DFT results

tetragonal Au1 Pd3 Y2 [P4mm], +1.5% [100] uniaxial strain, lateral dimensions fixed by r2SCAN meta-GGA (remark: doubtful) -> density of states within about 0.2 eV of the Fermi level 0.384 states/eV per atom
CuNb2O6 [P42/mnm] by HSE06 hybrid DFT -> volume 11.4 Å³/atom; vs measured: CuNb2O6 (Pbcn): volume = 11.26 Å³/atom (diffraction)
rhombohedral Mn3 O6 W1 [R3̄] by DFT (PBEsol) (remark: not the ground state) -> hole mass (harmonic mean over directions) 1.960 m_e, largest spin moment on one atom 4.363 μB; vs measured: Mn3 O6 W1 (Ni3TeO6-type, R3): ordered moment = 4.4 μB (for Mn, 5 K, neutron powder diffraction)
Na2MnF4 [Fmmm] by PBEsol+U -> largest spin moment on one atom 4.410 μB
Pb2Sc2O5 [P4/mmm], on the lattice of Ba2Sc2O5 by mBEEF -> hole mass (harmonic mean over directions) 0.829 m_e
monoclinic Cu₂Te (dicopper telluride) [C2/m] by DFT-LDA -> density of states within about 0.2 eV of the Fermi level 0.227 states/eV per atom
NbMoTi2O8 [C222] by r2SCAN meta-GGA (remark: doubtful: the average over energy may be far from the value at the Fermi level itself, and can even change the other way) -> density of states within about 0.4 eV of the Fermi level 0.229 states/eV per atom
rhombohedral Fe1 Nb3 Zr1 [R3m] by PET-OMat-S (machine-learned potential) (remark: without LO-TO splitting) -> top optical phonon 214 cm-1